With N12-SX, we obtain for Cs2MgSnTe4 (space group I-42m) a calculated band gap of 2.00 eV.
With r2SCAN+rVV10, we obtain for the ZrWO<sub>4</sub> (110) surface (space group I4<sub>1</sub>/amd, #141) (d<sub>slab</sub> = 5.2 Å) a work function of 3.33 eV.
Calculations on the KLiCu<sub>2</sub>Cl<sub>4</sub> (001) surface (space group I222, #23) (d<sub>slab</sub> = 12.0 Å) with rev-vdW-DF2 (remark: doubtful: it includes the strain energy of another functional's geometry) yield a surface energy of 0.19 J/m2.
With DFT-PBEsol, we obtain for the (110) surface of Sc3AuAl2 (space group P4/mmm) (12.0 Å film) a work function of 3.92 eV.
With LDA (VWN), we obtain for UWC<sub>2</sub> (space group Pnma, #62) a density of states within about 0.4 eV of the Fermi level of 0.986 states/eV per atom.
With DFT-r2SCAN, we obtain for Sr<sub>4</sub>CrMoO<sub>8</sub> (space group Cmmm, #65) (remark: doubtful) an energy of mixing from Sr2MoO4 and Sr2CrO4 in the I4/mmm structure of -77.55 meV/atom.
With r2SCAN+rVV10, we obtain for a Mg-on-Li substitution (MgLi) in layered LiRhO<sub>2</sub> (substitution level 1/13) (remark: doubtful) a net spin moment of the cell of 0.926 μB.
Calculations on a sheet of FeNiTe (space group P-3m1, #164) (2-layer) with HSE06+D3(BJ) yield a magnetic moment of 1.25 μB/atom.
With sX-LDA, we obtain for PbSe (space group P63/mmc) (remark: doubtful: the gap is so narrow that the bands may be crossed or inverted) a calculated band gap of 0.03 eV. In experiments on PbSe (Fm-3m), the band gap is 0.27 eV (powder, diffuse reflectance).
Calculations on Nb<sub>2</sub>MoWS<sub>6</sub>Se<sub>2</sub> (space group P1, #1) with r2SCAN-L yield a density of states within about 0.4 eV of the Fermi level of 0.456 states/eV per atom.
With DFT-PBEsol, we obtain for a neutral Ag vacancy (next to 11 Ag and 1 P) in Ag8P (space group I4/mmm) (27-atom cell, Ag-rich) a formation energy of 0.88 eV.
Calculations on a Pd-on-Ni substitution (PdNi) (site 1 of 3) in parkerite-type Ni<sub>3</sub>Bi<sub>2</sub>Se<sub>2</sub> (substitution level 1/12) with DFT-HSE06 yield a density of states within about 0.4 eV of the Fermi level of 0.231 states/eV per atom.
Calculations on the (100) surface of Au5Ga2Ge2 (space group C2/m) (10.7 Å film) with DFT-HSE06 yield a density of states within about 0.2 eV of the Fermi level of 0.319 states/eV per atom.
Calculations on the Cs<sub>4</sub>HgP<sub>2</sub> (11-20) surface (space group R-3m, #166) (d<sub>slab</sub> = 15.3 Å) with vdW-DF3-opt2 yield an electron affinity of 2.32 eV.
Calculations on the HfPd<sub>2</sub>Cu (100) surface (space group I4/mmm, #139) (d<sub>slab</sub> = 5.9 Å) with DFT-HSE06 (remark: doubtful: it includes the strain energy of another functional's geometry) yield a surface energy of 2.02 J/m2.
Calculations on a Zr-on-Hf substitution (Zr<sub>Hf</sub>) (6-fold site) in Hf<sub>10</sub>VSnSb<sub>4</sub> (space group C2, #5) (substitution level 1/20) with r2SCAN+SOC yield a density of states within about 0.4 eV of the Fermi level of 0.729 states/eV per atom.
Calculations on 3R beta-CuCNS (space group R3m, #160) with AM05 yield a calculated widest gap near the Fermi level of 2.240 eV and a calculated gap between filled and empty levels of 2.240 eV. In experiments on CuCNS (R3m), the band gap is 3.6 eV (beta, hexagonal (rhombohedral), powder, UV-visible absorption).
With PBEsol+DMFT, we obtain for La<sub>2</sub>PtNiZn<sub>4</sub> (space group Amm2, #38) a largest lasting moment of a d shell in the paramagnet of 0.032 μB, a largest instantaneous moment of a d shell of 0.929 μB and a mass enhancement of the quasiparticles of 1.042.
With r2SCAN+rVV10, we obtain for Cd substituting for Zn in ZnTe (space group P6422) (1 in 12) a calculated widest gap near the Fermi level of 0.987 eV and a calculated gap between filled and empty levels of 0.987 eV. Measurements on undoped ZnTe (F-43m) find a band gap of 2.39 eV (2 K).
With DFT-r2SCAN, we obtain for MgBeZn2Te4 (space group Pm) a bulk modulus of 48 GPa.
With DFT (LDA), we obtain for a sheet of PdSnSe<sub>4</sub> (space group P2/m, #10) (2-layer) a calculated band gap of 0.43 eV.
With revTPSS, we obtain for Sn<sub>3</sub>Ge<sub>2</sub>C<sub>3</sub> (space group R3m, #160) a volume of 17.8 Å³/atom.
With DFT (LDA), we obtain for Ra<sub>2</sub>CaPtO<sub>6</sub> (space group Fm-3m, #225) a density of states within about 0.4 eV of the Fermi level of 0.643 states/eV per atom.
Calculations on ZrTi<sub>3</sub>Pd<sub>4</sub>In<sub>2</sub>Sb<sub>2</sub> (space group C2, #5) with DFT-HSE06 (remark: doubtful) yield an electron effective mass of 0.85 m_e.